compound & space group & system & method & remark & result & expt. \\
\hline
ZrPd$_2$O$_6$ & P-31m & +1% [1-100] uniaxial strain & SevenNet-l3i5 (machine-learned potential) & - & total energy per atom referenced to zero strain 0.679 meV/atom; applied uniaxial stress (σ > 0 for tension) 1.853 GPa & - \\
InPS$_4$ & I-4 & +1.5% [001] uniaxial strain & GLLB-SC & - & calculated E$_g$ (direct) 4.202 eV & unstrained InPS4 (I-4): band gap 3.44 eV \\
KAg2SbSe4 & I-42m & -0.5% biaxial strain in the (100) plane & MACE-MPA-0 (machine-learned potential) & without LO-TO splitting & maximum zone-center phonon frequency (no LO-TO splitting) 214 cm-1 & - \\
Sb$_3$O$_4$I & P4/mmm & - & PBEsol & - & bulk modulus B 74 GPa & - \\
AuCu2SbS4 & I-42m & -1% uniaxial strain along [001] & HSEsol & - & average volume per atom 20.1 Å^3/atom & - \\
Mn$_2$CoAl & F-43m & +0.5% [001] uniaxial strain & r2SCAN & - & net magnetization 2.00 Bohr magnetons per atom & unstrained Mn2CoAl (inverse Heusler, F-43m): saturation moment per atom 0.487 μB (arc-melted) \\
Cs2TlVSe4 & I-42m & - & r2SCAN & - & electron effective mass 1.47 m0 & - \\
CsPdCl$_3$ & C2/m & - & r2SCAN & - & lowest zone-center optical phonon frequency (negative if imaginary) 28.58 cm-1 & - \\
Sr$_2$Ga$_2$Al & Immm & - & HSE06 & - & bulk modulus B 36 GPa & - \\
γ-InSe & R3m & uniaxial strain ∥ [11-20]: -2.4%, transverse dimensions constant & rev-vdW-DF2 & - & calculated E$_{gap}$ 0.32 eV & unstrained InSe (γ, R3m): band gap 1.26 eV (single crystal, 300 K, direct) \\
ordered SrSe$_{0.5}$Te$_{0.5}$ & R-3m & - & HSE06 & - & calculated E$_g$ (direct) 3.247 eV & - \\
KF$_2$H & P6$_3$/mmc & - & GW (G₀W₀@PBE) & - & calculated E$_g$ (direct) 11.08 eV & - \\
NH$_4$At & Imm2 & - & PBEsol0 & - & calculated E$_{gap}$ 4.45 eV & - \\
PtIn2 & Fm-3m & - & WC & doubtful & D(E) averaged from about 0.4 eV below to about 0.4 eV above E$_F$ 0.357 states/eV per atom & - \\
K2MgGeTe4 & I-42m & - & SCAN & doubtful: it includes the strain energy of another functional's geometry & formation enthalpy -0.81 eV/atom & - \\
WAlB & Cmcm & - & r2SCAN & - & D(E) averaged from about 0.2 eV below to about 0.2 eV above E$_F$ 0.201 states/eV per atom; Drude plasma energy ħω_p averaged over directions 3.495 eV; directionally averaged resistivity–mean free path product 23.05 10⁻¹⁶ Ω m² & - \\
WC-type NbN & - & +2.4% [11-20]/[0001] shear strain & SOGGA & - & D(E) averaged from about 0.2 eV below to about 0.2 eV above E$_F$ 0.125 states/eV per atom; total energy per atom referenced to zero strain 4.592 meV/atom; shear stress σ$_s$ 5.790 GPa & - \\
Sc$_2$ZrIn & P4/mmm & biaxial ε$_∥$ = +1%, (001) plane & r2SCAN+D3(BJ)-ATM & - & average volume per atom 22.9 Å^3/atom & - \\
Ga$_2$ZnSnN$_4$ & Pm & - & HSEsol & - & calculated E$_g$ (direct) 1.448 eV & - \\
K$_3$Ag$_3$AsP & R3m & - & r2SCAN+D4 & - & calculated E$_{gap}$ 1.37 eV & - \\
V4SiSnC2 & P-6m2 & on the lattice of V4GaSnC2 & HSE06 & - & D(E) averaged from about 0.2 eV below to about 0.2 eV above E$_F$ 0.481 states/eV per atom & - \\
CdGa$_2$O$_4$ & P-42m & biaxial ε$_∥$ = +1.2%, (001) plane & r2SCAN0 & - & calculated E$_{gap}$ 4.13 eV & unstrained CdGa2O4 (Fd-3m): band gap 3.5 eV (powder, diffuse reflectance) \\
CaLaIr & I4mm & - & BLYP & - & calculated E$_{gap}$ 0.00 eV & - \\
Pt$_5$InSi & P4/mmm & - & r2SCAN & - & bulk resistivity at room temperature 15.7 micro-ohm cm & - \\
Sr$_4$GeS$_5$ & I4 & at 2 GPa & HSE06 & - & calculated E$_{gap}$ 3.02 eV & - \\
LiLu2TaO6 & P21/c & on the lattice of LiLa2TaO6 & DD-r2SCANH & - & calculated E$_{gap}$ 6.65 eV & - \\
AgSn & P2$_1$/m & - & LDA & without LO-TO splitting & maximum zone-center phonon frequency (no LO-TO splitting) 169 cm-1 & - \\
Rb$_2$SF$_4$Br$_2$ & I4/mmm & - & SCAN0 & - & calculated E$_g$ (direct) 2.743 eV & - \\
LaFCl$_2$ & P6$_3$/mmc & - & OFR2 & doubtful: it includes the strain energy of another functional's geometry & formation enthalpy -3.14 eV/atom & - \\
ordered Ta$_{0.5}$Nb$_{2.5}$N$_5$ & Cm & - & PET-OMat-S (machine-learned potential) & - & isotropic aggregate V$_S$ 3.722 km/s; elastic Debye temperature θ$_D$ 524.6 K & - \\
Co$_5$Pd & P-3m1 & - & LDA & - & net magnetization 1.42 Bohr magnetons per atom & - \\
quaternary Heusler MnCoNiSn & - & biaxial ε$_∥$ = -1%, (001) plane & PBEsol+SOC & - & D(E) averaged from about 0.2 eV below to about 0.2 eV above E$_F$ 0.833 states/eV per atom; max. atomic spin moment m$_s$ 3.426 Bohr magnetons; maximum magnitude of the site-projected orbital moment 0.054 Bohr magnetons & - \\